First-principles data

- Sr2TiN2Br2 [I4/mmm], +1.6% uniaxial strain along [001]: PBE atomic volume 22.0 Å^3/atom
- ordered ZrGe0.5Si0.5O4 [I-4], -3% uniaxial strain along [100]: LDA atomic volume 9.8 Å^3/atom
- Al2Bi2Te3 (aluminum bismuth telluride) [R-3m]: PBE+D3(BJ) atomic volume 28.4 Å^3/atom
- Al2B3N4P [Cm], at 3 GPa: LDA atomic volume 10.3 Å^3/atom
- rock-salt CdTe [Fm-3m]: PBEsol atomic volume 27.0 Å^3/atom; vs expt.: CdTe (F-43m): volume 34.01 Å³/atom (diffraction)
- ordered Si0.5Ge0.5 [P6_3/mmc]: SevenNet-0 (machine-learned potential) (remark: doubtful: it relaxed to a cell whose proportions differ from the given one's by over 8%) atomic volume 17.9 Å^3/atom
- Ti2Mo2Ge3Si5 [Amm2]: PBEsol atomic volume 14.1 Å^3/atom
- YAlO3 (yttrium aluminum oxide) [R3m]: TPSS atomic volume 10.1 Å^3/atom; vs expt.: YAlO3 (P63/mmc): volume 12.34 Å³/atom (diffraction)
- η2-AlCu: r2SCAN atomic volume 13.7 Å^3/atom; vs expt.: volume 14.03 Å³/atom (diffraction)
- Cu3FeSi4 [R3]: PBE atomic volume 12.5 Å^3/atom
- intermetallic NbMo3 [Cmmm], -1% uniaxial strain along [010]: PBEsol atomic volume 15.7 Å^3/atom
- NbMoS4 (niobium molybdenum sulfide) [P-3m1], +0.8% biaxial strain in the (0001) plane: r2SCAN+D3(BJ) atomic volume 18.9 Å^3/atom
- Ba2Sr2Sn3Si5 [Cm], -3% biaxial strain in the (001) plane: r2SCAN atomic volume 27.8 Å^3/atom
- CuAl2-type AgIn2: PBE atomic volume 23.4 Å^3/atom; vs expt.: volume 22.17 Å³/atom (diffraction)
- Cs2SiP2 [Ibam], -0.5% uniaxial strain along [010]: PET-OMat-S (machine-learned potential) atomic volume 34.4 Å^3/atom; vs expt.: unstrained Cs2SiP2 (Ibam): volume 32.66 Å³/atom (diffraction)
- Ba2EuSi6 (barium europium silicide) [P-3m1]: PET-OMat-S (machine-learned potential) atomic volume 24.0 Å^3/atom
- Gd4Rh7Sb6 [Im-3m]: PBE+U atomic volume 20.3 Å^3/atom
- zinc-blende Sn0.5Ge0.5: CHGNet 0.3.0 (machine-learned potential) atomic volume 30.4 Å^3/atom
- C3Si [P3m1]: RPBE atomic volume 8.3 Å^3/atom
- ordered In0.5Ga0.5Bi [P4/mmm], +3% biaxial strain in the (001) plane: PET-OMat-S (machine-learned potential) (remark: doubtful: it relaxed to a cell whose proportions differ from the given one's by over 8%) atomic volume 29.1 Å^3/atom
- FeNiTi2O6 (iron nickel titanium oxide) [R3]: SevenNet-0 (machine-learned potential) atomic volume 10.6 Å^3/atom
- TiSiO4 [P-6m2]: rigid-ion Morse (force field) atomic volume 20.0 Å^3/atom
- LaNbSe4 (lanthanum niobium selenide) [P-4m2]: PBEsol atomic volume 25.0 Å^3/atom
- intermetallic PtPd2 [I4/mmm]: MACE-MPA-0 (machine-learned potential) atomic volume 15.5 Å^3/atom
- FeGaGe (iron gallium germanide) [Fddd]: PBE atomic volume 14.5 Å^3/atom
- Sr3ReH7 (strontium rhenium hydride) [P6_3/mmc]: PBE atomic volume 15.7 Å^3/atom
- Ba3Ti2SnO9 (barium titanium tin oxide) [Pmm2], +3% uniaxial strain along [010]: PBEsol atomic volume 13.3 Å^3/atom
- rock-salt LaP [Fm-3m]: PBEsol atomic volume 26.8 Å^3/atom; vs expt.: volume 27.34 Å³/atom (diffraction)
- KYS2 [R-3m], at 1 GPa: CHGNet 0.3.0+D3(BJ) (machine-learned potential) atomic volume 24.7 Å^3/atom; vs expt.: KYS2 (R-3m) at ambient pressure: volume 25.54 Å³/atom (293 K, diffraction)
- TaP (tantalum phosphide) [P6_3/mmc], at 5 GPa: MACE-MPA-0 (machine-learned potential) atomic volume 15.0 Å^3/atom
- 15R-SiC: r2SCAN atomic volume 10.3 Å^3/atom; vs expt.: SiC (P3m1): volume 10.35 Å³/atom (diffraction)
- ordered Ga0.5Al0.5Sb [R3m]: PBE atomic volume 30.1 Å^3/atom